compound	symmetry	experiment	theory	V/N [A^3/atom]
RuRb2Cl5	P4/mmm, No. 123	-	r²SCAN+rVV10	28.9
Sr2BiScO6	P21/c	-	r2SCAN	13.8
Sc3Mn2Ga9	Immm	-	r2SCAN	16.6
Rb3PuBr6	P21/c	-	r²SCAN+rVV10	38.7
Ga7Li2	Cm, No. 8	-	r2SCAN	18.9
C7H5AlCl2O2	P-1, No. 2	volume 13.42 Å³/atom (100 K, diffraction)	r²SCAN+rVV10	12.9
PdIr2Ta	P4/mmm, No. 123	-	r2SCAN	14.9
ZnCo2Zr8	C2/m, No. 12	-	r2SCAN	20.1
Mg2HfZr	P21/m	-	r2SCAN	23.2
C10H12CoN6O6	C2/c	-	r²SCAN+rVV10	9.2
PtIrHfMg	F-43m, No. 216	-	r2SCAN	16.5
C9H9FN2O	P-1, No. 2	volume 9.83 Å³/atom (296 K, diffraction)	r²SCAN+rVV10	9.0
MnNaCs2F6	I4/mmm, No. 139	-	r²SCAN+U	16.6
Ir9FeSc2	P4/mmm, No. 123	-	r2SCAN	14.6
AuY6Te2	Pnma, No. 62	-	r²SCAN+rVV10	28.5
Ca2Cu4As3P	P-4m2	-	r2SCAN	17.1